Simulation summary

r²SCAN, from the optical spectrum gives SrCa2LaIr (P4/mmm) a plasma frequency ωp of the free electrons of 2.71 eV.
HSE06, on the structure from r²SCAN, of the electrons alone, at long wavelengths predicts that monoclinic GdIr₃O₆ (C2/m) has a HSE06 birefringence of 0.416 and a refractive index n (HSE06) of 2.320.
DFT-r2SCAN gives the (001) surface of LiAl2NbN4 (P21) a surface energy γ of 1.9 J/m².
r²SCAN+rVV10 gives orthorhombic InSbS (Pnma) a rigidity modulus of 13 GPa and an elastic modulus (E) of 31 GPa.
DFT-r2SCAN gives orthorhombic In₂SnO₅ (Cmcm) a theoretical band gap of 2.0 eV.
Boltzmann equation in r²SCAN predicts that orthorhombic gallium antimonate (Cmmm) has an off-diagonal fraction κOD/κL at 300 K (BTE, r2SCAN) of 0.69 %, a highest-to-lowest directional ratio of lattice thermal conductivity κl at 300 K obtained by solving the BTE with r2SCAN force constants of 2.32, a lattice thermal conductivity along the least conductive direction at 300 K (BTE, r2SCAN) of 19.00 W m-1 K-1, a mean fractional phonon linewidth ⟨Γ/ω⟩ at T = 300 K from r²SCAN of 0.9 % and a lattice thermal conductivity (κxx + κyy + κzz)/3 at 300 K in r2SCAN of 33.28 W m-1 K-1.
DFT-r2SCAN gives orthorhombic Sr₃LaTi₄N₈ (Cmm2) a theoretical density of 5.11 g/cc, an atomisation energy per atom of 5.76 eV/atom and a density of states at the Fermi level of 0.247 per eV per atom.
r²SCAN, for the best-conducting or the mean polarisation gives CaYHf2N4 (Imma) a lowest plasmon energy ħω_p (highest-conductivity or averaged polarization) of 1.85 eV.
RPBE predicts that Y5Ir2Bi (I4/mcm) (compare: mixture) has a GGA-RPBE atomic volume of 27.04 Å³/atom and an energy of formation E_f at the RPBE level of -0.754 eV/atom.
DFT-r2SCAN gives SrAgAl3 (I4mm) (spin-orbit: if heavy) a line resistivity at 8 nm linewidth and 300 K (square cross-section, r2SCAN with any spin-orbit coupling correction) of 25.8 μΩ cm.
DFT-r2SCAN gives the (201) surface of Ta3B2 (P4/mbm) a surface energy γ of 3.3 J/m².
r²SCAN, from the Fermi surface gives CsCl-type zirconium cobalt a mean plasma frequency of 5.11 eV.
DFT-PBEsol gives tetragonal InIrS₃ (I4₁/amd) a theoretical density of 6.47 g/cc and a signed distance to the hull of all other phases (positive above) of 22 meV/atom.
an optimally tuned hybrid with spin-orbit coupling gives trigonal GaAlGeSiAs₂ (P3m1) a theoretical band gap of 1.2 eV.
DFT-HSE06 predicts that fergusonite yttrium niobate (C2/c) has an average volume per atom of 12 Å³/atom. In experiments on YNbO4 (C2/c), the volume is 12.22 Å³/atom (diffraction).
DFT-PBEsol gives trigonal Ca₂Th₄P₅ (P3̄m1) a theoretical density of 6.63 g/cc, a signed distance to the hull of all other phases (positive above) of 27 meV/atom and a density of states at the Fermi level of 0.55 per eV per atom.
G0W0 with spin-orbit coupling predicts that CsLi2Tl2ScF8 (P-3m1) has a theoretical band gap of 7.9 eV.
vdW-DF-cx predicts that Na5Ca2LaN2 (Cm) has a ΔHf of -0.5 eV/atom.
r²SCAN+rVV10 predicts that monoclinic Na₂InAlSn₄ (Cc) has an average volume per atom of 28 Å³/atom.
DFT-r2SCAN predicts that the orthorhombic LaWB₄ (010) surface (Cmmm) has a work function of 2.4 eV.
r²SCAN+rVV10 gives trigonal GaAlSe₃ (P3̄m1) an average volume per atom of 23 Å³/atom.
DD-r²SCANH with spin-orbit coupling predicts that monoclinic CsAlSe₂ (C2/c) has a theoretical band gap of 4.9 eV.
DFT-r2SCAN gives monoclinic Ga₄V₂O₁₁ (P2₁/c) a net magnetic moment μ of 0.0 Bohr magnetons per atom.
DFT-HSE06 gives La2LuV3O12 (C2/c) (temperature: 300) a phonon thermal conductivity in the direction of highest conductivity at 300 K from HSE06 Boltzmann transport calculations of 2.95 W m-1 K-1, an average lattice thermal conductivity without isotope scattering at 300 K from the Boltzmann transport equation using HSE06 of 2.43 W m-1 K-1, a four-phonon scattering rate normalized to the total rate for heat-carrying phonons at 300 K (BTE at the HSE06 level) of 6.0 %, a phonon mean-free-path at a normalised accumulated thermal conductivity of 0.5 at 300 K (Peierls–Boltzmann equation, HSE06) of 12.8 nm, a κ_lat (a axis, 300 K, HSE06 BTE) of 2.83 W m-1 K-1 and a lattice thermal conductivity along the b axis at 300 K from the Boltzmann transport equation with HSE06 of 1.99 W m-1 K-1.